According to DFT-PBE, tetragonal ruthenium dioxide (RuO2) [P4_2/mnm] has a volume per atom of 10.6 Å^3/atom. Experimentally, it has a volume of 10.46 Å³/atom (diffraction).

At the revTPSS level, Zr2NbCN2 [P-3m1] shows a volume per atom of 11.8 Å^3/atom.

According to PBE+D3(BJ), hexagonal TaMoSe2Te2 [P-6m2] has a volume per atom of 22.4 Å^3/atom.

At the BLYP level, face-centered cubic ruthenium shows a volume per atom of 14.5 Å^3/atom. Measurements on Ru (P63/mmc) find a volume of 13.55 Å³/atom (diffraction).

According to PET-MAD-S 1.6 (machine-learned potential), TiPtSi [F-43m] has a volume per atom of 16.8 Å^3/atom.

At the DFT-r2SCAN level, hexagonal barium titanate [P6_3/mmc] (+1% uniaxial strain parallel to [1-100]) shows a volume per atom of 13.3 Å^3/atom. Measurements on unstrained BaTiO3 (P63/mmc) find a volume of 13.21 Å³/atom (296 K, diffraction).

At the PET-OMAD-S (machine-learned potential) level, orthorhombic SiHfS4 [Cmmm] shows a volume per atom of 19.2 Å^3/atom.

At the PW91 level, trigonal NbW3CrN5 [P3m1] shows a volume per atom of 10.1 Å^3/atom.

According to DFT-r2SCAN, hexagonal RuCrCN [P6_3mc] (P = 7.5 GPa) has a volume per atom of 8.9 Å^3/atom.

According to DFT-PBE, orthorhombic AuCuSn8 [C222] (biaxially strained by -3.6% in the (100) plane) has a volume per atom of 24.4 Å^3/atom.

At the DFT-r2SCAN level, WGeO4 [Pnna] (-0.5% biaxial strain in the (010) plane) shows a volume per atom of 13.1 Å^3/atom.

At the DFT-r2SCAN level, MgCu2 Laves phase shows a volume per atom of 14.0 Å^3/atom. As measured, it has a volume of 14.42 Å³/atom (diffraction).